First-principles data

Compound, Symmetry, Case, Functional, Remark, Result, experiment
rock salt cadmium oxide, -, "biaxial ε∥ = -0.8%, (001) plane", PET-OMat-S (machine-learned potential), -, "energy relative to the unstrained cell 0.990 meV/atom; mean in-plane stress, positive in tension -1.433 GPa", -
Sn5S2SeTe2, No. 107, -, PET-MAD-S 1.6 (machine-learned potential), -, volume 29 Å³ per atom, -
Ba4AgAuO6, Cmcm, at 20 GPa, sX-LDA, -, calculated band gap 2.6 eV, -
1T''-niobium ditelluride, -, -, SevenNet-l3i5 (machine-learned potential), -, volume 29 Å³ per atom, volume 26.20 Å³/atom (diffraction)
AlGa4Co5, No. 123, uniaxial [110] strain of +1.5%, DFT (PBEsol), "doubtful: the average over energy may be far from the value at the Fermi level itself, and can even change the other way", density of states within about 0.2 eV of the Fermi level 0.615 states/eV per atom, -
CsRbH2, P4/mmm, -, GW (G₀W₀@PBE), -, calculated band gap 4.5 eV, -
copper gallium sulfide (CuGaS2), No. 160, -, SevenNet-0 (machine-learned potential), -, volume 19 Å³ per atom, CuGaS2 (I-42d): volume 18.72 Å³/atom (diffraction)
Ba4Pt, Pm-3m, -, r2SCAN meta-GGA, -, volume 52 Å³ per atom, -
ScInN2, No. 164, -, r2SCAN meta-GGA, without LO-TO splitting, top optical phonon 572 cm⁻¹, -
IrCs4S4, No. 12, -, HLE17, not the ground state, net moment 0.3 μB per atom, -
Zn3P2O8, P-1, -1.5% uniaxial strain along [010], evGW0@PBEsol, -, calculated smallest direct gap 6.441 eV, -
Co6USc3Ge2, No. 156, "biaxial ε∥ = +2%, (0001) plane", r2SCAN meta-GGA, -, volume 14 Å³ per atom, -
MgSrS2, No. 59, -, r2SCAN meta-GGA, -, hole mass (harmonic mean over directions) 0.713 m_e; shear modulus (Hill average) 30.51 GPa; Young's modulus (Hill average) 77.58 GPa; Poisson's ratio (Hill average) 0.271; longitudinal speed of sound in a polycrystal 5.570 km/s, -
Zn4Cu4ScYSr2, No. 12, -, PET-OMat-S (machine-learned potential), -, energy of formation -0.3 eV per atom, -
PdNiCo2, No. 11, -, DFT (PBEsol), -, longitudinal speed of sound in a polycrystal 5.869 km/s; transverse speed of sound in a polycrystal 3.095 km/s; elastic Debye temperature 455.0 K, -
InTiF6, No. 148, -, r2SCAN meta-GGA, -, volume 14 Å³ per atom, -